[BLYP] antifluorite dipotassium hexachloroplatinate [Fm-3m], (110) face, 3.4 Å thin film: ionization potential = 6.35 eV
[PBEsol] rutile titanium(IV) oxide, (001) face, 5.9 Å thin film: ionization potential = 6.86 eV; vs measured: ionisation energy 7.36 eV (single crystal, (001) face, photoelectron spectroscopy)